Computed values

Task: estimate the hybrid DFT (HSE06) result for Pb2Ge2STe3 (R3m) ((0001) in-plane biaxial strain of +3.6%, no out-of-plane cell relaxation).
Answer: theoretical lowest direct bandgap 1.342 eV, strain energy per atom 21.82 meV atom⁻¹ and mean biaxial stress (tension positive) 3.061 GPa

Q: What does r2SCAN+SOC give for AgInSnSe4 (I-4)?
A: The theoretical lowest direct bandgap is 1.038 eV.

Q: What does TPSSh give for KLiTe (P-6m2)?
A: The theoretical lowest direct bandgap is 3.056 eV.

Task: estimate the hybrid DFT (HSE06) result for SrMg2N2 (P-3m1).
Answer: theoretical lowest direct bandgap 2.870 eV

Q: What does GW (G₀W₀@r2SCAN) give for Al2Se2S (Cm)?
A: The theoretical lowest direct bandgap is 3.724 eV.

Task: estimate the DFT-PBEsol result for SrCaTi2N4 (P4mm).
Answer: theoretical lowest direct bandgap 0.704 eV

Task: estimate the r2SCAN+rVV10 result for BSeCl (Amm2) (+1% uniaxial strain along [010]).
Answer: theoretical lowest direct bandgap 2.257 eV

Task: estimate the hybrid DFT (HSE06) result for Sn2GeSi (R3m) ((0001)-plane biaxial strain: -1.5%).
Answer: theoretical lowest direct bandgap 0.624 eV

Task: estimate the hybrid DFT (HSE06) result for ZnN2 (C2/m) (on the lattice of HgN2).
Answer: theoretical lowest direct bandgap 1.446 eV

Task: estimate the hybrid DFT (HSE06) result for BeMg3Se2Te2 (Pmm2).
Answer: theoretical lowest direct bandgap 2.876 eV

Task: estimate the DFT-PBEsol result for K4Na2PSb (P-6m2).
Answer: theoretical lowest direct bandgap 0.318 eV

Q: What does MN12-SX give for InGa5P6 (R3)?
A: The theoretical lowest direct bandgap is 1.946 eV.

Experimentally, SrTe (Fm-3m) has a smallest direct gap of 3.6 eV (optical spectroscopy).
Task: estimate the TASK result for CsCl-type SrTe (Pm-3m).
Answer: theoretical lowest direct bandgap 1.922 eV

Experiment gives unstrained BeO (wurtzite, P63mc) a band gap of 10.6 eV.
Q: What does DFT-PBEsol give for wurtzite BeO (P63mc) (+1% biaxial strain in the (10-10) plane)?
A: The theoretical lowest direct bandgap is 7.281 eV.

Q: What does DFT (LDA) give for Ba2HfS4 (I4/mmm) ((001) in-plane biaxial strain of -2.25%, no out-of-plane cell relaxation)?
A: The theoretical lowest direct bandgap is 0.528 eV.

Task: estimate the DD-RSH-CAM result for CaSiAs2 (I-42d).
Answer: theoretical lowest direct bandgap 2.054 eV

In experiments on unstrained BaO (NaCl type, Fm-3m), the smallest direct gap is 3.98 eV (single crystal, 2 K, direct gap at X point).
Q: What does DSH give for rock-salt BaO (Fm-3m) (+1.2% biaxial strain in the (001) plane)?
A: The theoretical lowest direct bandgap is 4.622 eV.

Task: estimate the HSEsol result for BeZn2Te3 (P3m1) (pressure: 1.5 GPa).
Answer: theoretical lowest direct bandgap 2.860 eV

Q: What does DD-PBE0+SOC give for YWN3 (R3c) (-2% strain applied along the [11-20] axis)?
A: The theoretical lowest direct bandgap is 2.024 eV.

In the lab, CdSe0.6Te0.4 (hexagonal, P63mc) shows a band gap of 1.55 eV (film, optical absorption).
Q: What does TASK give for Cd5Se3Te2 (Imm2) (with the lattice vectors of Hg5Se3Te2)?
A: The theoretical lowest direct bandgap is 1.719 eV.

Q: What does DFT-PBEsol give for Zn5S4Se (Cm)?
A: The theoretical lowest direct bandgap is 1.810 eV.

Q: What does HSE12s give for Ba2PdO4 (Cmmm)?
A: The theoretical lowest direct bandgap is 2.187 eV.

Task: estimate the DFT (LDA) result for CaMg5Se6 (C2/m) (pressure: 2 GPa).
Answer: theoretical lowest direct bandgap 2.351 eV

As measured, MgGeO3 (Pbca) has an optical gap of 5.68 eV (polycrystal, 295 K, diffuse reflectance).
Q: What does mBJ give for MgGeO3 (P2_1/m)?
A: The theoretical lowest direct bandgap is 5.695 eV.